Computed values

GGA-PBEsol gives the point defect Br(O) (4-fold site) in fergusonite YNbO4 (1 in 16) a total spin moment ms of the cell of 1 Bohr magnetons and a largest local magnetic moment (spin contribution) of 0.415 Bohr magnetons. PET-OMat-S (machine-learned potential) predicts that the Ti2MoC3 (001) surface (space group Pnma) (13.7 Å film) has a surface energy γ of 3.05 J/m^2. GGA-PBEsol gives the neutral point defect V(Si) (site 2 of 2) in Y8Si5As (space group I-4) (28-atom cell) a density of states within about 0.4 eV of the Fermi energy of 0.719 states/eV per atom. GGA-PBEsol predicts that the point defect Si(Ga) in InGaTe3 (space group P21/c) (1 in 8) has a calculated width of the largest electronic gap close to EF of 0.456 eV and a calculated HOMO-LUMO gap of 0.000 eV. MACE-MPA-0 (machine-learned potential) gives the (10-10) surface of LuCuIn (space group P-62m) (18.9 Å film) a surface energy γ of 1.13 J/m^2. GGA-PBEsol predicts that V4Cr2Mn3 (space group P-3m1) has a density of states within about 0.4 eV of the Fermi energy of 0.758 states/eV per atom. r²SCAN+D4 predicts that a neutral Zn vacancy (site 2 of 6) in MgZn6Se5Te2 (space group R3m) (42-atom cell, from the pure elements) (remark: doubtful: it includes the strain energy of another functional's geometry) has a defect formation energy of 2.16 eV. r²SCAN predicts that a (010) slab of PtCoGe (about 9 Å thick (on the ordered crystal's own axes), with Ru for the outermost Co) has a net magnetization of 0.42 Bohr magnetons per atom. EAM (force field) gives the Au5Ag (10-10) surface (space group P-62m) (17.2 Å film) a surface energy γ of 1.21 J/m^2. PET-OMat-S (machine-learned potential) gives the point defect Pb(Tl) (site 1 of 2) in RbScTl2I6 (space group R3) (1 in 6) a substitution energy E_sub of 0.94 eV. MACE-MPA-0 (machine-learned potential) predicts that CsKUBr6 (space group F-43m) has a heat of formation of -1.75 eV per atom. r²SCAN+SOC predicts that the Pd8Te (110) surface (space group I4/mmm) (11.7 Å film) has a WF of 4.91 eV. HSE gives the (100) surface of HfGeO4 (space group P-421m) (6.9 Å film) a mean nearest-neighbour distance of 1.826 Å, a film thickness (nucleus to nucleus) of 6.635 Å and a separation of the closest pair of atoms of 1.735 Å. r²SCAN gives the CoCu2 (001) surface (space group I4/mmm) (11.0 Å film) a net magnetization of 0.61 Bohr magnetons per atom. GGA-PBEsol gives the Mn2TiS4 (010) surface (space group C2/m) (4.9 Å film) a surface energy γ of 0.89 J/m^2. HISS predicts that the RbBiF6 (11-20) surface (space group R-3) (3.9 Å film) has a calculated electronic band gap of 6.60 eV. MACE-MPA-0 (machine-learned potential) gives Pb2CuO3 (space group Immm) a cell volume per atom of 15.6 Å³/atom. r²SCAN gives Ta2Nb2Ru (space group I4/mmm) a length of lattice vector a of 3.215 Å and a unit-cell edge length c of 16.43 Å. BEEF-vdW predicts that the neutral point defect V(Au) (site 1 of 3) in LaAu6 (space group C2/c) (28-atom cell) has a density of states within about 0.4 eV of the Fermi energy of 0.394 states/eV per atom. PET-OMat-S (machine-learned potential) predicts that the point defect Sn(Ge) in Cu7Ge (space group Fm-3m) (1 in 4) has a substitution energy E_sub of 0.25 eV. LDA gives ordered In0.75Ga0.25P0.5Sb0.5 (space group Pm) a density of states within about 0.4 eV of the Fermi energy of 0.122 states/eV per atom. GGA-PBEsol predicts that the neutral point defect Ru(Cu) (site 1 of 8) in RuCu8Al3 (space group P3m1) (36-atom cell) has a density of states within about 0.4 eV of the Fermi energy of 0.406 states/eV per atom. HSE gives As substituting for Bi in Ca2ScBiO6 (space group P21/c) (1 in 4) a calculated width of the largest electronic gap close to EF of 3.602 eV and a calculated HOMO-LUMO gap of 3.602 eV. r²SCAN gives the point defect C(N) (site 3 of 6) in Zr3Ti2NbN6 (space group P3m1) (4.17% C) a density of states within about 0.4 eV of the Fermi energy of 0.366 states/eV per atom. Experiment gives AlSb (phase not stated) an ionisation energy of 5.22 eV (photothreshold). r²SCAN+D3(BJ) gives the (100) surface of AlSb (space group P42/mnm) (11.2 Å film) an ionization potential (IP) of 5.19 eV. HSE gives the neutral point defect V(Ba) in BaPd2Al (space group R-3m) (52-atom cell) a density of states within about 0.4 eV of the Fermi energy of 0.395 states/eV per atom. SevenNet-l3i5 (machine-learned potential) gives AlSiO3 (space group P-31m) a G_Hill of 70.60 GPa, a Young's modulus (Voigt–Reuss–Hill average) of 177.1 GPa, a second-order elastic constant C11 of 328.6 GPa, a second-order elastic constant C12 of 96.65 GPa, a second-order elastic constant C13 of 49.41 GPa and a second-order elastic constant C33 of 140.3 GPa. HSE gives the neutral point defect Y(Cu) (9-fold site) in YCu2Zn (space group Pnma) (32-atom cell, from the pure elements) (remark: doubtful: it includes the strain energy of another functional's geometry) a defect formation energy of 2.06 eV. OFR2 gives the Cd3SSe2 (010) surface (space group Cc) (19.1 Å film) an electron affinity χ of 4.52 eV. Experimentally, Re3As7 (Im-3m) has a = 8.714 Å (diffraction). r²SCAN gives Re3As7 (space group Im-3m) a length of lattice vector a of 8.797 Å. SOGGA predicts that the point defect Cl(F) in LiWF6 (space group Fm-3m) (1 in 24) has a density of states within about 0.4 eV of the Fermi energy of 0.972 states/eV per atom. HSE predicts that the point defect Sb(S) in ordered Mg0.25Zn0.75S (space group I-42m) (1 in 16) (remark: doubtful: it includes the strain energy of another functional's geometry) has a substitution energy E_sub of 3.62 eV.